DFT results

Formula; Symmetry; System; observed; Theory; Atomic volume [Å^3/atom]
calcium bismuth hafnium oxide CaBi2HfO6; R3; at 6 GPa; -; PET-OMat-S+D3(BJ) (machine-learned potential); 14
TaNb3AsBi3; Pmm2; +2.4% uniaxial strain along [010]; -; DFT-HSE06; 21
Ca2SnO4; Pbam; at 3 GPa; Ca2SnO4 (Pbam) at ambient pressure: volume = 13.02 Å³/atom (diffraction); vdW-DF3-opt1; 13
zinc yttrium silicide Zn2YSi2; P4/mmm; -; -; DFT-PBEsol; 17
manganese hexafluorotitanate; Fm-3m; -; -; PBEsol+U; 15
NaNCO; Cmcm; -; -; DFT (LDA); 13
intermetallic Hf8In; I4/mmm; -; -; DFT-r2SCAN; 22
mercury tin sulfide HgSn4S5; R-3m; -; -; DFT-PBEsol; 23
La2Ge2Te; R-3m; -; -; DFT-PBEsol; 27
hafnium tin oxide HfSnO4; Cmmm; -; -; DFT-PBEsol; 12
intermetallic Sc2Y; P6/mmm; -; -; DFT-HSE06; 28
intermetallic Ta8Al; I4/mmm; -; -; DFT-HSE06; 18
Al2PSbO8; Cmmm; -; -; MACE-MPA-0 (machine-learned potential); 9
intermetallic YPt4In; F-43m; -; -; DFT-PBEsol; 18
2H-YCuO2; -; at 5 GPa; -; AM05; 15
copper cadmium zinc oxide Cu3CdZn2O6; P3m1; -; -; r2SCAN+D4; 12
Ca4Sn2Te7Se; Pm; -; -; DFT-r2SCAN; 32
intermetallic LaRhNiGa2; I-4m2; -; -; TM; 18
hafnium niobium molybdenum nitride HfNb3Mo2N6; P3m1; -; -; DFT-r2SCAN; 11
ordered Hf0.75Ti0.25O2; C2/m; -; -; AM05; 12
Cu2ZnSiSe2Te2; Fmm2; under uniaxial strain of +1% in the [001] direction; -; HISS; 24
Au4In7Pd; P-43m; -; -; r2SCAN+SOC; 23
MgZr3Cu2NiAl2; Amm2; -; -; r2SCAN+SOC; 17
MgZnHg4Se4Te2; Cm; at 2 GPa; -; DFT-r2SCAN; 29